Simulation summary

Formula, Space group, Theory, Remark, Result, experiment
3R-MoS2, R3m, r2SCAN+rVV10, -, calculated least direct gap slope with log volume -0.82 eV; hydrostatic bulk modulus 38.3 GPa, "bulk modulus 49 GPa (3-layer polytype, powder, 300 K, synchrotron X-ray diffraction)"
Zr₂Ti₃Al, "P-62c, #190", r²SCAN, -, interband ε2 (0.5 eV) 66; interband ε2 (0.75 eV) 35; interband ε2 (1 eV) 32; interband ε2 (1.25 eV) 30; interband ε2 (1.5 eV) 32; interband ε2 (2 eV) 28, -
La₂Ag₃Au, "Pmm2, #25", r²SCAN, -, elastic constant (C11) 63.0 GPa; elastic constant (C12) 46.2 GPa; elastic constant (C13) 45.4 GPa; elastic constant (C22) 113 GPa; elastic constant (C23) 86.4 GPa; elastic constant (C33) 113 GPa, -
C₁₇H₂₀F₂N₄O₃S, "P1, #1", r2SCAN+rVV10, -, calculated least direct gap 3.29 eV, -
3R-niobium disulfide, -, HSE, -, calculated band gap 0.5 eV, "NbS2 (phase not stated): band gap 0 eV (a metal, no gap)"
Zr₄GeSb, "P4/mcc, #124", r²SCAN, -, shear modulus 81.5 GPa; Young's modulus 199 GPa; Poisson ratio 0.22; density 7.24 g/cm³; hydrostatic bulk modulus 120 GPa; universal anisotropy index 0.11, -
TiPd2Al3, P4/mmm, r²SCAN, -, states at the Fermi level per eV per atom of its element (Ti 3d) 0.98; states at the Fermi level per eV per atom of its element (Pd 4d) 0.19; states at the Fermi level per eV per atom of its element (Al 3p) 0.23, -
PbBrCl, Pnma, r2SCAN+rVV10, -, electron density of states mass 2.1 m_e; effective density of conduction states at 300 K 7.9e+19 per cm³; distance to the next conduction band 0.00 eV; hole mass 1.7 m_e; hole density of states mass 3.5 m_e; effective density of valence states at 300 K 1.7e+20 per cm³, -
WP₄, "C2/c, #15", HSE, -, calculated band gap with spin-orbit coupling 0.00 eV, -
SmNi2B2, C2/c, r²SCAN, -, shear modulus 68.6 GPa; Young's modulus 181 GPa; Poisson ratio 0.32; density 7.76 g/cm³; hydrostatic bulk modulus 168 GPa; universal anisotropy index 0.80, -
perovskite-type NdRh₃B, -, r²SCAN, -, site moments without 4f moments (Rh) 0.22 μB, -
Ca₂AuP, "Amm2, #38", r²SCAN, -, plasma frequency 0.67 eV; rms Fermi velocity 1.90 ×10⁵ m/s; resistivity times mean free path 237 ×10⁻¹⁶ Ω m²; lowest plasma frequency 0.42 eV; highest plasma frequency 0.77 eV; resistivity times mean free path along best axis 193 ×10⁻¹⁶ Ω m², -
C₁₀H₁₀N₄O₃, "C2, #5", r2SCAN+rVV10, -, mean electron effective mass 9.20 electron masses, -
HfPt₂, "Cmcm, #63", r²SCAN, "metallic, and in good metals electrons carry most of the heat", electronic thermal conductivity by Wiedemann Franz at 300 K 23 W/(m K); bulk over shear modulus 3.54; longitudinal sound speed 4.03 km/s; transverse sound speed 1.83 km/s; mean sound speed 2.06 km/s; Debye temperature 238 K; minimum lattice thermal conductivity 0.64 W/(m K), -
AsTe₃, "Cmmm, #65", r2SCAN+rVV10, -, plasma frequency 10.06 eV; rms Fermi velocity 14.9 ×10⁵ m/s; resistivity times mean free path 7.38 ×10⁻¹⁶ Ω m²; lowest plasma frequency 9.57 eV; highest plasma frequency 10.57 eV; resistivity times mean free path along best axis 6.80 ×10⁻¹⁶ Ω m², -
SrY₂Se₄, "Pnma, #62", r2SCAN+rVV10, -, elastic constant (C11) 80.5 GPa; elastic constant (C12) 32.7 GPa; elastic constant (C13) 35.8 GPa; elastic constant (C22) 111 GPa; elastic constant (C23) 40.3 GPa; elastic constant (C33) 106 GPa, -